Simulation summary

FeIn2S4 (Fd-3m), spins alternating (001) planes / DFT-LDA / electronic density of states near the Fermi level (within about 0.4 eV) 0.405 states/eV per atom / largest single-site spin moment (m_max) 3.307 μB
SrCuHfO4 (I4mm), pressure: 5 GPa / DFT (PBEsol) / atomic volume 11.8 Å³/atom
Pb6SSe5 (C2/m) / PW91 / calculated E_g 0.57 eV
InAl4N5 (R-3m), -2.25% biaxial strain in the (0001) plane, other dimensions held / mBJ / directional harmonic mean hole mass ⟨1/m_h*⟩⁻¹ 0.712 mₑ
SrZn2PAs (P4mm) / r2SCAN meta-GGA / E_f -0.70 eV atom⁻¹
TaWSe2Te2 (P3m1), (0001) biaxial strain, ε_∥ = +1.5%, ε_⊥ = 0 / DFT-LDA (remark: doubtful) / electronic density of states near the Fermi level (within about 0.4 eV) 0.450 states/eV per atom
ordered RuGe0.75Si0.25 (R3), (0001)-plane biaxial strain: +1% / r2SCAN meta-GGA / atomic volume 14.2 Å³/atom
HfZr2Ti2N5 (R3m), (0001)-plane biaxial strain: -0.75% / DFT (PBEsol) / calculated E_g 0.00 eV
ordered In0.5Ga1.5O3 (R3) / DFT (PBE) / calculated E_g (direct) 2.022 eV [measured: In0.5Ga1.5O3 (alloy, monoclinic beta-Ga2O3 type (dominant), C2/m): band gap 4.55 eV (film)]
marcasite-type osmium diphosphide (Pnnm), uniaxial [010] strain of +1.6%, laterally clamped / DFT (PBE) / strain energy 6.198 meV per atom / uniaxial stress (+ tensile, − compressive) 8.186 GPa
ordered CdSe0.25Te0.75 (P1), Cm atomic arrangement with 42% mixed pairs / PET-OMat-S (machine-learned potential) / atomic volume 34.7 Å³/atom
FePb2TaO6 (C2/m) / PBEsol+U / magnetic moment 0.50 μ_B/atom
BiI3-type iron trichloride / HSE06 hybrid DFT / magnetic moment 0.00 μ_B/atom
HfSiN2O (Cc) / rev-vdW-DF2 / calculated E_g (direct) 3.550 eV
AgSbSSe (P2_1/m) / DFT (PBEsol) / E_f -0.18 eV atom⁻¹
Cr2OSe (P-4m2), ferromagnetic configuration / SCAN / calculated E_g 0.00 eV
MoCoB (Pnma), (010)-plane biaxial strain: -1% / DFT (PBE) / atomic volume 10.1 Å³/atom [measured: unstrained MoCoB (Pnma): volume 10.26 Å³/atom (diffraction)]
Mg2ZnHgSTe3 (Pmm2) / r2SCAN meta-GGA / electron effective mass 0.15 mₑ
FeSbO4 (ferric antimonate) (F222) / r2SCAN meta-GGA / atomic volume 12.3 Å³/atom
CoAl (cobalt monoaluminide) (R-3m), non-spin-polarized / DFT (PBE) / atomic volume 12.2 Å³/atom
ordered Ga0.5Al0.5N (P3m1), (0001) biaxial strain, ε_∥ = +2%, ε_⊥ = 0 / DFT (PBE) / average nearest-neighbor distance 1.947 Å / shortest Al–neighbor distance in the first coordination shell 1.922 Å / largest Al–ligand distance in the first coordination shell 1.955 Å
Cd2SeTe (Cm) / PET-OMAD-S (machine-learned potential) / atomic volume 31.1 Å³/atom
GeBi4Te7 (P-3m1), -1.5% uniaxial strain along [0001], other dimensions held / rev-vdW-DF2 / average nearest-neighbor distance 3.071 Å / shortest Ge–neighbor distance in the first coordination shell 3.010 Å / largest Ge–ligand distance in the first coordination shell 3.010 Å
LiInO2 (lithium indate) (R-3m) / DFT (PBEsol) (remark: without LO-TO splitting) / highest-frequency Γ mode without LO–TO splitting 485 cm⁻¹
Sn2PbSi2 (R3m), on the lattice of Sn2GeSi2 / PW91 / electronic density of states near the Fermi level (within about 0.2 eV) 0.110 states/eV per atom
W2GeSiO8 (P-4m2) / PET-OMat-S (machine-learned potential) / atomic volume 26.5 Å³/atom
Ga2Al2P3As (Pm), (100) biaxial strain, ε_∥ = +3.6%, ε_⊥ = 0 / DFT (PBEsol) (remark: doubtful) / static k value 13.4
CrTe2 (chromium ditelluride), 2D slab / DFT (PBEsol) (remark: not the ground state) / a-axis length 3.613 Å / average nearest-neighbor distance 2.658 Å / distance between the outermost atomic planes 3.295 Å / shortest Te–neighbor distance in the first coordination shell 2.658 Å / largest Te–ligand distance in the first coordination shell 2.658 Å
trigonal elemental selenium, uniaxially strained by -2.25% along [11-20] / rVV10 (remark: without LO-TO splitting) / highest-frequency Γ mode without LO–TO splitting 193 cm⁻¹ [measured: unstrained Se (chain-structured selenium, P3121): highest zone-centre phonon 236 cm⁻¹ (powder, Raman spectroscopy)]
ordered AlAs0.4Sb0.6 (R3m) / DFT (PBE) / calculated E_g (direct) 0.471 eV
WNbTe4, 2D slab / rSCAN / electron work function 5.05 eV
NbSn3Se8 (P-6m2) / PBE+D3(BJ) / atomic volume 23.4 Å³/atom